DFT results

r²SCAN gives K3LuBr6 (R3) a crystal density of 3.427 g cm⁻³, a mean distance to the closest neighbouring atom of 2.902 Å, a lattice parameter a of 7.985 Å, a unit-cell edge length c of 20.32 Å and an average K-site bond length (6 nearest neighbors) of 3.310 Å.

GGA-PBEsol predicts that Na2YSbTe4 (P2/m) has a calculated energy gap of 0.95 eV.

r²SCAN gives Ag2ScInS4 (I-4) (applied [001]–[100] shear of +1.2%) a calculated energy gap of 1.93 eV.

r²SCAN predicts that HfInSe (P4/nmm) has a ΔHf of -0.74 eV atom⁻¹.

GGA-PBEsol gives Na2CdCl4 (Cmmm) (in the unit cell of Na2CdBr4) (remark: without LO-TO splitting) an ω_max(Γ) of 204 cm-1.

r²SCAN gives CuHg2AlSeS3 (Cm) an average volume per atom of 22.7 Å3/atom.

vdW-DF2 predicts that Nb2GeC MAX phase (P63/mmc) has a ΔHf of -0.44 eV atom⁻¹.

GGA-PBEsol predicts that Rh3PtGa2 (P2/m) has a Debye temperature (elastic) of 377.0 K.

GFN1-xTB (tight binding) predicts that Ge9C (R3m) (under uniaxial strain of +1.6% in the [0001] direction, other dimensions fixed) has a DOS near EF (about ±0.2 eV) of 0.123 states/eV per atom, an energy relative to the unstrained structure of 2.458 meV atom⁻¹ and a uniaxial stress (tension positive) of 2.231 GPa.

GGA-PBEsol gives RhPd3 (I4/mmm) an average volume per atom of 14.3 Å3/atom.

GGA-PBEsol predicts that Cd6S5Se (P31m) has an elastic constant C13 of 43.73 GPa, an elastic constant C33 of 92.60 GPa, an elastic constant C44 of 14.64 GPa, a Poisson's ratio (Hill) of 0.370, a polycrystalline longitudinal sound velocity of 4.048 km/s and a S-wave velocity of the polycrystalline material of 1.836 km/s.

When PbSe (cubic, Fm-3m) is measured, the density is 8.15 g/cm³. r²SCAN predicts that lead selenide (PbSe) (R3m) has a crystal density of 6.907 g cm⁻³, a mean distance to the closest neighbouring atom of 2.871 Å, a lattice parameter a of 5.187 Å, a unit-cell edge length c of 53.15 Å and an average Pb-site bond length (4 nearest neighbors) of 2.967 Å.

HSE predicts that TiTaPtAl5 (P4/mmm) (remark: doubtful: it includes the strain energy of another functional's geometry) has a ΔHf of -0.44 eV atom⁻¹.

Experiment gives CO2 (Pa-3) at ambient pressure a volume of 14.82 Å³/atom (150 K, diffraction). PET-OMAD-S+D3(BJ) (machine-learned potential) gives carbon dioxide (CO2) (Pnma) (external pressure of 1 GPa) an average volume per atom of 13.3 Å3/atom.

r²SCAN predicts that BaPdZn2Sn (Imm2) (external pressure of 2 GPa) has a lattice parameter a of 4.662 Å, a unit-cell parameter b of 4.722 Å, a unit-cell edge length c of 10.30 Å, a crystal density of 7.221 g cm⁻³, a mean distance to the closest neighbouring atom of 2.767 Å and an average Sn-site bond length (5 nearest neighbors) of 2.700 Å.

LDA gives Cu2HgGeSe2Te2 (Fmm2) ((010)-plane biaxial strain: -0.8%) a DOS near EF (about ±0.2 eV) of 0.092 states/eV per atom, an energy relative to the unstrained structure of 1.050 meV atom⁻¹ and an average in-plane stress (tensile positive) of -0.875 GPa.